Simulation summary

SevenNet-0 (machine-learned potential) run on TiIn in Imma, orthorhombic finished: volume per atom = 19.7 A^3/atom
MACE-MPA-0 (machine-learned potential) run on CdIrO3 in Cmcm, orthorhombic finished: volume per atom = 11.7 A^3/atom
PET-OMAD-S (machine-learned potential) run on ordered In0.25Al0.5Ga0.25As0.75Sb0.25 in Cm, monoclinic finished: volume per atom = 25.6 A^3/atom
PBE run on Fe2PtNi in Pmmm finished: volume per atom = 12.7 A^3/atom
PBE run on ordered Na0.25Li0.75C in Pmm2, orthorhombic finished: volume per atom = 13.5 A^3/atom
MACE-MPA-0 (machine-learned potential) run on rutile germania in P4_2/mnm, tetragonal finished: volume per atom = 9.7 A^3/atom; vs measured: volume 9.20 Å³/atom (diffraction)
r²SCAN run on ordered Hf0.5Zr0.5Se2 in R-3m, rhombohedral finished: volume per atom = 22.2 A^3/atom
PBEsol run on ordered Sn0.2Si0.1Ge0.7 in Cm, monoclinic finished: volume per atom = 24.7 A^3/atom
PBE run on α-gallium(III) oxide finished: volume per atom = 10.1 A^3/atom; vs measured: Ga2O3 (C2/m): volume 10.44 Å³/atom (273 K, diffraction)
optB88-vdW run on zinc-blende silicon carbide finished: volume per atom = 10.5 A^3/atom; vs measured: volume 10.35 Å³/atom (diffraction)
PBE run on SrCuNiAs2 in F222, orthorhombic finished: volume per atom = 18.7 A^3/atom
LAK run on Na2MgSe2 in P-4m2 finished: volume per atom = 27.8 A^3/atom
PET-OMAD-S (machine-learned potential) run on molybdenum phosphide in P-6m2, hexagonal finished: volume per atom = 14.1 A^3/atom; vs measured: volume 14.35 Å³/atom (diffraction)
PBEsol run on Cr2MoB12 in Immm finished: volume per atom = 7.7 A^3/atom
PBEsol run on Al3Ga3P2As3Sb in Cm, monoclinic finished: volume per atom = 22.8 A^3/atom
PET-OMat-S (machine-learned potential) run on Cs8BaPbBr12 in R-3, rhombohedral finished: volume per atom = 46.9 A^3/atom